DFT results

Crystal & Space group & Method & Computed band gap [eV] & expt. \\
\hline
Hg3BeS4 & I-42m & HSE06+D3 & 1.48 & - \\
LaSbS3 & Pnma & HSE06 & 1.60 & - \\
LuZnGaO$_4$ & C2/m & HSE06 & 4.03 & - \\
CdAu$_2$SnSe$_3$S & Cm & r2SCAN+rVV10 & 0.47 & - \\
pyrite-type palladium diarsenide & - & r²SCAN & 0.00 & - \\
CuTi7(CO3)16 & P-1 & HSE06 & 0.35 & - \\
Ca$_3$Al$_2$Ge$_3$O$_{12}$ garnet & - & HSE06 & 5.68 & optical gap = 6.0 eV (garnet, approximate, absorption edge near 210 nm, diffuse reflectance) \\
CaZn2F6 & P-31m & r²SCAN & 5.48 & - \\
K2CdSnTe4 & I-42m & HSE06 & 1.46 & - \\
BaZnO2 & Cmcm & HSE06 & 3.86 & - \\
Cu$_{16}$Mg$_8$FeSn$_7$Te$_{32}$ & I$\bar{4}$2m & HSE06 & 0.00 & - \\
chalcopyrite ZnGeSb$_2$ & - & evGW0 & 0.76 & - \\
CdZn$_3$Se$_4$ & I$\bar{4}$2m & DD-r2SCANH with spin-orbit coupling & 2.40 & CdZn3Se4 (alloy, F-43m): band gap = 2.46 eV (film, 15 K, photoluminescence) \\
Tl$_2$Hg$_3$Se$_4$ & C2/c & r2SCAN+rVV10 & 1.35 & optical gap = 1.57 eV (at an unstated temperature) \\
Bi$_{15}$ScO$_{24}$ & P1 & r2SCANh & 3.44 & - \\
K2(NO2)(NO3) & Cm & HSE06 & 4.53 & - \\
AlGeSe$_3$ & P$\bar{3}$1m & evGW0 & 2.54 & - \\
Ga$_2$Si$_2$O$_7$ & C2/m & DD-RSH-CAM with spin-orbit coupling & 7.65 & - \\
Ca$_5$Pd$_2$Sb & I4/mcm & r²SCAN & 0.00 & - \\
Na$_2$Ni$_3$O$_5$ & P$\bar{1}$ & r2SCAN+U & 0.11 & - \\
half-Heusler YPdBi & F-43m & r2SCAN+rVV10 & 0.19 & band gap = 0.1 eV (4.6 K, scanning tunnelling spectroscopy) \\
IrBe$_4$Cd$_3$Sn$_8$P$_{16}$ & I$\bar{4}$ & HSE06 & 0.47 & - \\
Li$_7$Nb$_{12}$O$_{24}$ & P$\bar{1}$ & r²SCAN & 0.00 & - \\
clinopyroxene magnesium metagermanate & - & HSE06 & 4.64 & MgGeO3 (Pbca): optical gap = 5.68 eV (polycrystal, 295 K, diffuse reflectance) \\